Sc4PS3 (space group Pm-3m) by GGA-PBEsol → aggregate compressional wave velocity VP 7.280 km s⁻¹, vt (polycrystal) 4.175 km s⁻¹, Debye characteristic temperature from elastic data 534.2 K
TiMo2Pt (space group F-43m) by MACE-MPA-0 (machine-learned potential) → aggregate compressional wave velocity VP 4.952 km s⁻¹, vt (polycrystal) 1.793 km s⁻¹, Debye characteristic temperature from elastic data 242.6 K
In3GaAlP5 (space group Cm) by GGA-PBEsol → aggregate compressional wave velocity VP 5.392 km s⁻¹, vt (polycrystal) 2.979 km s⁻¹, Debye characteristic temperature from elastic data 346.6 K
Hf2VCN2 (space group Imm2) by GGA-PBEsol (remark: not the ground state; doubtful) → aggregate compressional wave velocity VP 6.569 km s⁻¹, vt (polycrystal) 3.851 km s⁻¹, Debye characteristic temperature from elastic data 575.2 K
orthorhombic Ga5InP6 (space group No. 25) by GGA-PBEsol → aggregate compressional wave velocity VP 5.825 km s⁻¹, vt (polycrystal) 3.357 km s⁻¹, Debye characteristic temperature from elastic data 402.8 K
cubic AlNbO4 (aluminum niobate) (space group No. 216) by MACE-MPA-0 (machine-learned potential) → aggregate compressional wave velocity VP 7.067 km s⁻¹, vt (polycrystal) 2.879 km s⁻¹, Debye characteristic temperature from elastic data 334.6 K
monoclinic CuS2SeSnY (space group No. 9) by GGA-PBEsol → aggregate compressional wave velocity VP 3.809 km s⁻¹, vt (polycrystal) 2.244 km s⁻¹, Debye characteristic temperature from elastic data 267.5 K
triclinic ordered In0.5Ga0.5SbO4 (space group No. 2) by GGA-PBEsol → aggregate compressional wave velocity VP 6.713 km s⁻¹, vt (polycrystal) 3.640 km s⁻¹, Debye characteristic temperature from elastic data 533.9 K
tetragonal ordered Sr1.5Ca0.5AuSb (space group No. 115) by GGA-PBEsol → aggregate compressional wave velocity VP 3.380 km s⁻¹, vt (polycrystal) 1.923 km s⁻¹, Debye characteristic temperature from elastic data 208.8 K
cubic Ir2MgTi (space group No. 225) by GGA-PBEsol → aggregate compressional wave velocity VP 5.316 km s⁻¹, vt (polycrystal) 2.979 km s⁻¹, Debye characteristic temperature from elastic data 405.9 K
monoclinic ordered Cs0.5Rb1.5PdTe2 (space group No. 5) by GGA-PBEsol → aggregate compressional wave velocity VP 2.482 km s⁻¹, vt (polycrystal) 1.157 km s⁻¹, Debye characteristic temperature from elastic data 118.6 K
zinc-blende mercury telluride by GGA-PBEsol → aggregate compressional wave velocity VP 2.785 km s⁻¹, vt (polycrystal) 1.327 km s⁻¹, Debye characteristic temperature from elastic data 136.1 K [measured: longitudinal speed of sound = 2.76 km/s (298 K), Debye temperature = 141.5 K]
rock-salt barium selenide (space group No. 225) by r²SCAN → aggregate compressional wave velocity VP 3.767 km s⁻¹, vt (polycrystal) 2.164 km s⁻¹, Debye characteristic temperature from elastic data 215.4 K
Ti2NbAl9 (space group P-3m1) by GGA-PBEsol → aggregate compressional wave velocity VP 7.456 km s⁻¹, vt (polycrystal) 4.332 km s⁻¹, Debye characteristic temperature from elastic data 574.3 K
cubic Mg2FeH6 (magnesium iron hydride) (space group No. 225) by PET-OMAD-S (machine-learned potential) → aggregate compressional wave velocity VP 7.462 km s⁻¹, vt (polycrystal) 4.651 km s⁻¹, Debye characteristic temperature from elastic data 795.1 K
cubic Ba4Cu (space group No. 221) by SevenNet-0 (machine-learned potential) → aggregate compressional wave velocity VP 2.392 km s⁻¹, vt (polycrystal) 1.174 km s⁻¹, Debye characteristic temperature from elastic data 105.9 K
Ba2SnGeO6 (space group P21) by GGA-PBEsol → aggregate compressional wave velocity VP 4.248 km s⁻¹, vt (polycrystal) 2.293 km s⁻¹, Debye characteristic temperature from elastic data 293.9 K
orthorhombic ordered In0.75Al0.25Sb0.75As0.25 (space group No. 25) by HSE → aggregate compressional wave velocity VP 4.025 km s⁻¹, vt (polycrystal) 2.249 km s⁻¹, Debye characteristic temperature from elastic data 235.4 K
Pd6AgAu3Sn2 (space group Cm) by GGA-PBEsol → aggregate compressional wave velocity VP 4.161 km s⁻¹, vt (polycrystal) 1.908 km s⁻¹, Debye characteristic temperature from elastic data 253.3 K
monoclinic HfPt10Ta (space group No. 12) by GGA-PBEsol → aggregate compressional wave velocity VP 4.387 km s⁻¹, vt (polycrystal) 2.152 km s⁻¹, Debye characteristic temperature from elastic data 288.9 K
orthorhombic Au2GePdSr (space group No. 44) by GGA-PBEsol → aggregate compressional wave velocity VP 3.408 km s⁻¹, vt (polycrystal) 1.511 km s⁻¹, Debye characteristic temperature from elastic data 185.9 K
triclinic Bi2In2O3S3 (space group No. 1) by GGA-PBEsol → aggregate compressional wave velocity VP 3.777 km s⁻¹, vt (polycrystal) 1.793 km s⁻¹, Debye characteristic temperature from elastic data 220.5 K
cubic AgBiCa (space group No. 216) by PET-OMat-S (machine-learned potential) → aggregate compressional wave velocity VP 3.282 km s⁻¹, vt (polycrystal) 1.789 km s⁻¹, Debye characteristic temperature from elastic data 194.4 K [measured: AgBiCa (P63mc): Debye temperature = 185 K (single crystal, calorimetric, low-temperature Cp/T fit with T^3 and T^5 terms)]
Cs2NaLiTeSe (space group I212121) by GGA-PBEsol → aggregate compressional wave velocity VP 2.675 km s⁻¹, vt (polycrystal) 1.460 km s⁻¹, Debye characteristic temperature from elastic data 150.1 K
CoGeSi (space group P21/m) by GGA-PBEsol → aggregate compressional wave velocity VP 6.199 km s⁻¹, vt (polycrystal) 3.393 km s⁻¹, Debye characteristic temperature from elastic data 474.8 K
tetragonal CrN4Ru3Ta4 (space group No. 107) by GGA-PBEsol → aggregate compressional wave velocity VP 6.308 km s⁻¹, vt (polycrystal) 3.470 km s⁻¹, Debye characteristic temperature from elastic data 509.5 K
monoclinic ordered In0.5Ga0.5As0.25Sb0.5P0.25 (space group No. 6) by PET-OMat-S (machine-learned potential) → aggregate compressional wave velocity VP 4.006 km s⁻¹, vt (polycrystal) 2.261 km s⁻¹, Debye characteristic temperature from elastic data 243.8 K
monoclinic ordered In0.25Ga0.5Al0.25P0.75Sb0.25 (space group No. 8) by PET-OMAD-S (machine-learned potential) → aggregate compressional wave velocity VP 5.047 km s⁻¹, vt (polycrystal) 2.776 km s⁻¹, Debye characteristic temperature from elastic data 322.1 K
Cs2SrCdCl6 (space group Fm-3m) by PET-MAD-S 1.6+D3(BJ) (machine-learned potential) → aggregate compressional wave velocity VP 3.643 km s⁻¹, vt (polycrystal) 1.937 km s⁻¹, Debye characteristic temperature from elastic data 203.4 K
cubic HfS2 (hafnium disulfide) (space group No. 227) by GGA-PBEsol → aggregate compressional wave velocity VP 3.804 km s⁻¹, vt (polycrystal) 2.275 km s⁻¹, Debye characteristic temperature from elastic data 267.2 K
orthorhombic AuGa2InLa (space group No. 44) by GGA-PBEsol → aggregate compressional wave velocity VP 3.796 km s⁻¹, vt (polycrystal) 1.964 km s⁻¹, Debye characteristic temperature from elastic data 235.1 K
TiCu5 (space group F-43m) by MACE-MPA-0 (machine-learned potential) → aggregate compressional wave velocity VP 5.287 km s⁻¹, vt (polycrystal) 2.825 km s⁻¹, Debye characteristic temperature from elastic data 400.1 K